Computed values

* LaLi2SbTe3S (space group Pm, monoclinic): AM05 calculated smallest direct gap 1.406 eV
* Bi3O4Br (space group P4/mmm, tetragonal): PBEsol volume 17.8 Å³ per atom [experiment: Bi3O4Br (Pnna): volume = 19.23 Å³/atom (diffraction)]
* Al7P6Sb (space group Cm, monoclinic): PBEsol (remark: doubtful) mean electron effective mass 0.32 electron masses
* AlSe (aluminum monoselenide), 2D sheet, ε_biax = -2% in plane: rev-vdW-DF2 lowest optical phonon at the zone centre (negative if imaginary) 59.00 cm⁻¹
* Mo4GeC2P (space group P-6m2, hexagonal): PBEsol formation energy -0.22 eV per atom
* Ca2MnO4 (dicalcium manganate) (space group I4/mmm, tetragonal): PBEsol (remark: not the ground state) net magnetic moment 0.43 μB per atom
* Al4CO4 (aluminum tetraoxycarbide) (space group Cmc21, orthorhombic), uniaxially strained by +0.5% along [001]: LDA (remark: doubtful) hole mass (harmonic mean over directions) 6.286 m_e
* ordered Mg1.5Zn0.5AlPN4 (space group P1, triclinic): AM05 (remark: doubtful: it includes the strain energy of another functional's geometry) formation energy -1.08 eV per atom
* ReRh3As4 (space group Pm, monoclinic), biaxial ε_∥ = +2%, (001) plane: PBEsol density of states within about 0.2 eV of the Fermi level 0.577 states/eV per atom, energy relative to the unstrained cell 9.903 meV/atom, mean in-plane stress, positive in tension 4.894 GPa
* CoTa (space group Pm-3m, cubic): PBEsol (remark: not the ground state) mean Fermi velocity 2.526 10⁵ m/s, spin polarisation near the Fermi level -8.27 %, largest spin moment on one atom 1.296 μB, magnetocrystalline anisotropy (positive for an easy axis) 0.000 meV/atom, magnetocrystalline anisotropy per volume (positive for an easy axis) 0.000 MJ/m³, orbital moment of the most magnetic element 0.104 μB
* Co2Ga2Se5 (space group P-3m1), on the lattice of Mn2Ga2Se5: BEEF-vdW (remark: doubtful) spin polarisation near the Fermi level 15.61 %
* Mo4VS4Se6 (space group P3m1, trigonal): HSE06 largest spin moment on one atom 1.230 μB
* Zr2PdCu3Al2 (space group P3m1): SOGGA density of states within about 0.2 eV of the Fermi level 0.412 states/eV per atom
* Mo2Sc2BC2 (space group P1, triclinic): HSE06 volume 13.3 Å³ per atom
* HgAgLa2 (space group Fm-3m, cubic): HSE06 Poisson's ratio (Hill average) 0.328, longitudinal speed of sound in a polycrystal 3.106 km/s, transverse speed of sound in a polycrystal 1.572 km/s, elastic Debye temperature 170.4 K
* rhombohedral KNbO3 (space group R3m): LDA volume 12.4 Å³ per atom [experiment: KNbO3 (P4mm): volume = 12.98 Å³/atom (diffraction)]
* NbFeBiSrO6 (space group R3, rhombohedral), biaxial ε_∥ = -2.25%, (0001) plane: mBEEF volume 13.2 Å³ per atom
* Ti3ZrC3 (space group Cmcm): BLYP (remark: doubtful: it includes the strain energy of another functional's geometry) formation energy -0.87 eV per atom
* Sr2V3O8 (space group C2/m): PBEsol+DMFT calculated band gap 0.40 eV
* AgAuMg (space group I4mm, tetragonal): HSE06 (remark: doubtful: it includes the strain energy of another functional's geometry) formation energy -0.33 eV per atom
* FeCuBa2O3S (space group P4/nmm, tetragonal), biaxial ε_∥ = -3.6%, (100) plane: mBEEF net magnetic moment 0.62 μB per atom
* ordered LiIn0.5Al0.5STe0.5Se0.5 (space group P1, triclinic): r2SCAN (remark: doubtful: it includes the strain energy of another functional's geometry) formation energy -1.14 eV per atom
* HfSn2S6, 2D sheet: HSE06 electron affinity 5.38 eV
* NiBa2P2 (space group I4/mmm, tetragonal): SCAN+rVV10 spin polarisation near the Fermi level -71.22 %, largest spin moment on one atom 1.033 μB